Formula; Space group; System; Functional; Remark; Result; experimental value
PbCu2Te3; Imm2, #44; at 2 GPa; WC; -; electronic density of states near the Fermi level (within about 0.2 eV) 0.521 states/eV per atom; -
CuAgRhY3Mg3; P-6, #174; -; PET-MAD-S 1.6 (machine-learned potential); -; ΔE_f -0.4 eV/atom; -
Fe9Mo3Co2; Amm2; at 15 GPa; PBEsol; -; "electronic density of states near the Fermi level (within about 0.4 eV) 1.087 states/eV per atom; degree of spin polarisation around E_F -17.79 %; max. atomic spin moment m_s 2.311 μ_B"; -
Mo2WS2Se2Te2; P3m1, #156; P3m1 order with 4% unlike pairs; r2SCAN; -; computed energy gap 0.0 eV; -
Al3P2As; Immm; -; SevenNet-l3i5 (machine-learned potential); -; "G_H 40.26 GPa; aggregate Young's modulus Y (VRH) 105.0 GPa; ν (Hill average) 0.303; longitudinal sound speed in the polycrystalline material 6.305 km/s; v_t (polycrystal) 3.350 km/s; elastic Debye temperature θ_D 435.1 K"; -
Fe2Co2Si; R-3m; -; r2SCAN; -; "C13 100.9 GPa; C33 386.9 GPa; C44 92.81 GPa; max. atomic spin moment m_s 2.775 μ_B; m_L (most magnetic element) 0.040 μ_B; ν (Hill average) 0.276"; -
Al2Ga3N4Sb; Cm, #8; -; PET-OMat-S (machine-learned potential); -; mean atomic volume 14 Å3/atom; -
Ni4Co2FeMn; Pmm2, #25; -1.5% biaxial strain in the (001) plane; revTPSS; -; "electronic density of states near the Fermi level (within about 0.2 eV) 0.810 states/eV per atom; degree of spin polarisation around E_F -42.54 %; max. atomic spin moment m_s 3.257 μ_B"; -
CClN; Pmmn, #59; at 4.5 GPa; HSE06+D3; -; mean atomic volume 16 Å3/atom; CClN (Pmmn) at ambient pressure: volume 21.63 Å³/atom (diffraction)
LaKO2; P63/mmc, #194; at 10 GPa; DSH; -; computed minimum vertical band gap 6.617 eV; -
Al2NiCo; Fm-3m, #225; -; EAM (force field); -; "G_H 26.99 GPa; aggregate Young's modulus Y (VRH) 75.16 GPa; C11 123.2 GPa; C12 113.4 GPa; C44 68.28 GPa; ν (Hill average) 0.393"; -
InTlF6; R-3, #148; -; r2SCAN; -; B_0 27 GPa; -
TiHf4Se5Te5; P3m1, #156; -; PET-MAD-S 1.6 (machine-learned potential); doubtful: it includes the strain energy of another functional's geometry; ΔE_f -1.2 eV/atom; -
CrTi2Zr2N5; Cm, #8; spins parallel; PBEsol; -; "max. atomic spin moment m_s 1.838 μ_B; electronic density of states near the Fermi level (within about 0.4 eV) 0.371 states/eV per atom; degree of spin polarisation around E_F -5.75 %"; -
C8H10N2O6; P1, #1; +2.4% uniaxial strain along [100], other dimensions held; PBEsol+D3(BJ); -; computed energy gap 2.7 eV; -
indium monosulfide; P-3m1, #164; -; rev-vdW-DF2; -; mean atomic volume 26 Å3/atom; InS (Pnnm): volume 23.29 Å³/atom (diffraction)